## Bi3GaS3Te3 [Pm]
r²SCAN+rVV10 results
average volume per atom: 29.8 Å3/atom

## ScAgHfS4 [Imma]
DFT-PBEsol results
average volume per atom: 21.1 Å3/atom

## Ba2HfS2Se2 [I4/mmm]
DFT-PBEsol results
average volume per atom: 28.0 Å3/atom

## MgCdTe2 [R3m]
PET-OMat-S (machine-learned potential) results
average volume per atom: 35.5 Å3/atom

## NbV3Rh4In2 [Amm2]
DFT-HSE06 results
average volume per atom: 15.2 Å3/atom

## TiTa [P4/nmm]
r²SCAN+SOC results
average volume per atom: 17.6 Å3/atom

## Li2Ga2SeS3 [C2]
DFT-r2SCAN results
average volume per atom: 20.7 Å3/atom

## ZrSnGe2Si4O16 [Cm]
DFT-PBEsol results
average volume per atom: 9.4 Å3/atom

## RbBa2BiO5 [Immm]
MACE-MPA-0 (machine-learned potential) results
average volume per atom: 20.1 Å3/atom

## SrPd2Al [Pmmn]
MACE-MPA-0 (machine-learned potential) results
average volume per atom: 22.8 Å3/atom

## Ti3VN4 [Pm-3m]
DFT (LDA) results
remark: doubtful
average volume per atom: 8.9 Å3/atom

## LaAt3 [Cmcm]
PET-MAD-S 1.6+D3(BJ) (machine-learned potential) results
average volume per atom: 41.4 Å3/atom

## CuGa3Ge [P3121]
DFT-r2SCAN results
average volume per atom: 16.9 Å3/atom

## WNi2Ru2 [C2/m]
PET-OMat-S (machine-learned potential) results
average volume per atom: 13.1 Å3/atom

## LaNiCu2 [P-1]
DFT-PBEsol results
average volume per atom: 16.5 Å3/atom

## Pd2AsTe [P-6m2]
r²SCAN+SOC results
average volume per atom: 19.7 Å3/atom

## BaVSn2F8 [P-1]
DFT-r2SCAN results
average volume per atom: 16.3 Å3/atom

## Au3InSb2 [I4/mmm]
PET-OMAD-S (machine-learned potential) results
average volume per atom: 22.5 Å3/atom

## In2Ga2PSb3 [P3m1]
r²SCAN+D3(BJ)-ATM results
average volume per atom: 29.2 Å3/atom

## Al4SnSiSe2 [I-4]
rSCAN results
average volume per atom: 25.1 Å3/atom

## YCoGe2 [Cmcm]
DFT-r2SCAN results
average volume per atom: 17.5 Å3/atom

## Pt3Si [I4/mcm]
HSE12s results
average volume per atom: 14.5 Å3/atom

## Hf3Cu4Si2 [P-62m]
PET-MAD-S 1.6 (machine-learned potential) results
average volume per atom: 14.9 Å3/atom

## TaNbW2 [P4/mmm]
DFT-r2SCAN results
average volume per atom: 16.8 Å3/atom

## YBiO2I2 [P4mm]
HSE06+D3 results
average volume per atom: 24.4 Å3/atom

## GeIn2Te4 [C2/m]
rev-vdW-DF2 results
average volume per atom: 30.1 Å3/atom

## Ti2Nb2CN3 [C2/m]
DFT-PBEsol results
average volume per atom: 10.1 Å3/atom

## Ba3Fe2SnO9 [P-3m1]
DFT-HSE06 results
average volume per atom: 12.9 Å3/atom

## Li2ScSbS4 [P2/m]
DFT-HSE06 results
average volume per atom: 19.0 Å3/atom

## PbZn2CdSSe3 [Pmm2]
BLYP results
average volume per atom: 29.0 Å3/atom

## orthorhombic dicadmium stannate
DFT-r2SCAN results
average volume per atom: 12.7 Å3/atom
observed: volume = 12.51 Å³/atom (diffraction)

## BaAg2GaSn [P4/nmm]
DFT-PBEsol results
average volume per atom: 24.2 Å3/atom